First-principles data

Ca3N2 (space group P-3m1) by HSE06 -> volume 17.2 Å³/atom
Bi2MnPb3O9 (space group P-3m1) by PBEsol -> density of states within about 0.4 eV of the Fermi level 0.109 states/eV per atom, spin polarisation near the Fermi level 20.04 %, largest spin moment on one atom 2.626 μB
Al2In2PAs3 (space group Cmmm) by r2SCAN+rVV10 -> calculated band gap 0.00 eV
L12 Pt3Cr, (110) plane strained biaxially by -3% by PBEsol -> volume 14.0 Å³/atom; vs observed: unstrained Pt3Cr (Pm-3m): volume 14.52 Å³/atom (diffraction)
Au5Co4 (space group I4/mmm), ferromagnetic (001) planes stacked antiferromagnetically by PBEsol+SOC -> net moment 0.00 μB/atom
Nb2Hf2B3 (space group C2/m), (001) plane strained biaxially by -1% by optPBE-vdW -> density of states within about 0.2 eV of the Fermi level 0.475 states/eV per atom
Ga2Mg3O6 (space group R3m), with the lattice vectors of Mg3In2O6 by HSE06 -> calculated smallest direct gap 3.278 eV
InAlBaPo4 (space group P422) by HSE06 -> calculated band gap 1.18 eV
Cd4MgS4Se (space group Imm2) by PBEsol -> lowest optical phonon at the zone centre (negative if imaginary) 37.64 cm⁻¹
Pt5Mo3 (space group P4/mmm) by PET-OMat-S (machine-learned potential) -> shear modulus (Hill average) 104.2 GPa, Young's modulus (Hill average) 273.3 GPa, elastic constant C11 415.8 GPa, elastic constant C12 110.2 GPa, elastic constant C13 192.6 GPa, elastic constant C33 358.3 GPa
TiNi (space group P31m), uniaxial strain ε = -1% along [0001] by PBEsol -> mean transverse strain 0.395 %
ordered MnSi0.5Ge0.5 (space group P2_1) by SevenNet-0 (machine-learned potential) -> volume 12.4 Å³/atom
Ir4Fe3Si (space group I4/mmm) by OFR2 (remark: doubtful: it includes the strain energy of another functional's geometry) -> energy of formation -0.22 eV/atom
W6CoPtNi4 (space group Amm2), -1.5% biaxial strain in the (100) plane by vdW-DF-cx -> calculated band gap 0.00 eV
Sb4SSe5 (space group C2/m) by PBEsol -> density of states within about 0.2 eV of the Fermi level 0.133 states/eV per atom
Bi2ZnCdLa2O2 (space group P-4m2) by PBEsol -> shear modulus (Hill average) 15.76 GPa, Young's modulus (Hill average) 43.52 GPa, elastic constant C11 133.5 GPa, elastic constant C12 35.72 GPa, elastic constant C13 39.29 GPa